Computed values

orthorhombic HfSiO<sub>4</sub> (hafnium silicate) (Cmmm), -3% biaxial strain in the (001) plane / optB88-vdW / volume: 9.8 Å³/atom; vs lab value: unstrained HfSiO4 (I41/amd): volume 10.73 Å³/atom (diffraction)
monoclinic Mo<sub>2</sub>WS<sub>6</sub> (Cm) / HSE06@PBE / calculated band gap: 1.30 eV
4H-SiC (P63mc), at 7.5 GPa / Tersoff (force field) / volume: 10.0 Å³/atom; vs lab value: SiC (R3m) at ambient pressure: volume 10.36 Å³/atom (diffraction)
Li2ScTaIr4 (R-3m) / GGA-PBE / volume: 14.8 Å³/atom
TiNiGeSi (Pm), +3% uniaxial strain along [100] / GGA-PBEsol / volume: 14.1 Å³/atom
CdI2-type platinum diselenide, -1% biaxial strain in the (0001) plane / PBE+D3(BJ) (remark: without LO-TO splitting) / top optical phonon: 219 cm-1
2H-CuAlO2 (P63/mmc), -2% biaxial strain in the (0001) plane / rigid-ion Morse (force field) / energy relative to the unstrained cell: 10.08 meV/atom / mean in-plane stress, positive in tension: -8.552 GPa
ScIn2GaO6 (R3) / r2SCAN meta-GGA / calculated smallest direct gap: 2.840 eV
Zn4S3Se (P3m1) / DFT-LDA / calculated smallest direct gap: 1.497 eV
Fe<sub>2</sub>AsI, atomically thin sheet, +1% uniaxial strain in its plane, at right angles to a shortest lattice vector / HSE06 hybrid DFT / largest spin moment on one atom: 3.225 μB
cubic strontium nickel tungstate / SCAN / net moment: 0.20 μB/atom
trigonal In<sub>5</sub>GaN<sub>6</sub> (P3m1), +3% biaxial strain in the (11-20) plane, other dimensions held / GFN1-xTB (tight binding) / energy relative to the unstrained cell: 16.16 meV/atom / mean in-plane stress, positive in tension: 4.885 GPa
cubic Pb<sub>4</sub>C<sub>3</sub>Ge (P-43m), +1.5% uniaxial strain along [110], other dimensions held / PET-MAD-S 1.6 (machine-learned potential) / energy relative to the unstrained cell: 1.713 meV/atom / uniaxial stress, positive in tension: 1.659 GPa
monoclinic Al<sub>6</sub>WTi (C2/m), +1.5% uniaxial strain along [010] / EAM (force field) (remark: doubtful: it relaxed to a cell whose proportions differ from the given one's by over 8%) / energy relative to the unstrained cell: 0.535 meV/atom / uniaxial stress, positive in tension: 0.645 GPa
orthorhombic Al<sub>2</sub>YInN<sub>4</sub> (Pmm2) / DFT-LDA (remark: doubtful: it includes the strain energy of another functional's geometry) / energy of formation: -1.14 eV/atom
cubic ZrO2 (Fm-3m) / r2SCAN meta-GGA / hole mass (harmonic mean over directions): 0.720 m_e
cubic Au<sub>3</sub>La<sub>3</sub>As<sub>4</sub> (I-43d) / HSE03 / calculated band gap: 1.03 eV
hexagonal NbVC<sub>2</sub> (P-6m2), -2% biaxial strain in the (0001) plane / PET-OMat-S (machine-learned potential) / volume: 10.0 Å³/atom
orthorhombic PdZrSi<sub>2</sub> (Pmn2<sub>1</sub>), +1% uniaxial strain along [001] / GGA-PBEsol / longest distance from Si to its first shell of neighbours: 2.924 Å / mean transverse strain: -0.271 %
rhombohedral HfSrCO (R3m), -2.4% biaxial strain in the (0001) plane / GGA-PBE / lattice constant a: 3.346 Å / lattice constant c: 18.07 Å / density: 8.359 g/cm³ / mean distance to the nearest neighbour: 2.340 Å / shortest distance from Hf to its first shell of neighbours: 2.198 Å / longest distance from Hf to its first shell of neighbours: 2.400 Å
cubic W<sub>2</sub>CoTa (F-43m), +3% biaxial strain in the (001) plane / SevenNet-0 (machine-learned potential) (remark: not the ground state) / energy relative to the unstrained cell: 11.91 meV/atom / mean in-plane stress, positive in tension: 4.054 GPa
TiPbBr<sub>6</sub>, atomically thin sheet, +3.2% uniaxial strain along a shortest lattice vector, other dimensions held / DFT-LDA / mean distance to the nearest neighbour: 2.543 Å / height between the outermost atoms: 2.962 Å / shortest distance from Ti to its first shell of neighbours: 2.484 Å / longest distance from Ti to its first shell of neighbours: 2.496 Å
NaCl-type indium monotelluride / r2SCAN meta-GGA / volume: 30.2 Å³/atom; vs lab value: volume 29.22 Å³/atom (diffraction)
ferroelectric sodium nitrite, +2% uniaxial strain along [010], other dimensions held / GGA-PBE / mean electron mass: 3.25 m_e
tetragonal SnZnNiCo (P4mm), +2.4% biaxial strain in the (001) plane, other dimensions held / GGA-PBE / density of states within about 0.2 eV of the Fermi level: 0.584 states/eV per atom / spin polarisation near the Fermi level: 7.15 % / largest spin moment on one atom: 0.777 μB / energy relative to the unstrained cell: 13.34 meV/atom / mean in-plane stress, positive in tension: 6.176 GPa
ZnTe (zinc telluride) / r²SCAN+D4 / bulk modulus: 51 GPa; vs lab value: bulk modulus 51 GPa (cubic ZnS type, mean cation polyhedral modulus, equals crystal's by symmetry)
LiScO2 (P-6m2) / GGA-PBE / static permittivity: 14.6
orthorhombic MoW<sub>2</sub> (Fmmm), +3% uniaxial strain along [100] / PET-OMat-S (machine-learned potential) / energy relative to the unstrained cell: 16.13 meV/atom / uniaxial stress, positive in tension: 10.54 GPa
epsilon-GaTe (P-6m2) / rev-vdW-DF2 / elastic constant C33: 28.85 GPa / elastic constant C44: 9.65 GPa / Poisson's ratio (Hill average): 0.241
tetragonal RhBa<sub>3</sub>SbO<sub>7</sub> (I4mm) / r2SCAN meta-GGA (remark: doubtful) / density of states within about 0.4 eV of the Fermi level: 0.167 states/eV per atom
α-cristobalite SiO2 (P43212), +2% uniaxial strain along [110] / PBE0@PBE / calculated smallest direct gap: 7.979 eV; vs lab value: unstrained SiO2 (P42/mnm): optical gap 8.75 eV (single crystal, 290 K, optical absorption threshold)
cubic PbZrSr<sub>2</sub>O<sub>6</sub> (Fm-3m) / optB88-vdW / calculated band gap: 2.63 eV